HSE06+D3 predicts that W4Mo3Se24S14 [P3] has a cell volume per atom of 25.6 Å3/atom.
DFT-r2SCAN gives Zn8PtTe7 [F-43m] a cell volume per atom of 27.7 Å3/atom.
DFT-r2SCAN gives Be3InBP4 [P-43m] a cell volume per atom of 16.1 Å3/atom.
r²SCAN+U predicts that Fe2P2O7 (ferrous pyrophosphate) [P-1] has a cell volume per atom of 11.2 Å3/atom. As measured, it has a volume of 11.12 Å³/atom (diffraction).
DFT-r2SCAN predicts that Ti2PSe2 [P63/mmc] has a cell volume per atom of 19.9 Å3/atom.
DFT-r2SCAN gives Ba2BiAlO6 [R-3m] a cell volume per atom of 14.2 Å3/atom.
DFT-r2SCAN gives YNb3O6 [R-3] a cell volume per atom of 14.7 Å3/atom.
r²SCAN+U+rVV10 gives Ni4Re2O11 [P321] a cell volume per atom of 12.8 Å3/atom.
r²SCAN+rVV10 gives Sb3Se2 [R-3m] a cell volume per atom of 27.7 Å3/atom.
DFT-r2SCAN gives Sc2GeTe [P4/nmm] a cell volume per atom of 23.6 Å3/atom.
DFT-r2SCAN gives V13S24 [P-31m] a cell volume per atom of 18.0 Å3/atom.
r²SCAN+U gives Cr2P4O13 (chromium(III) tetraphosphate) [P21/c] a cell volume per atom of 11.9 Å3/atom. Experimentally, Cr2P4O13 (P21/c) has a volume of 11.81 Å³/atom (diffraction).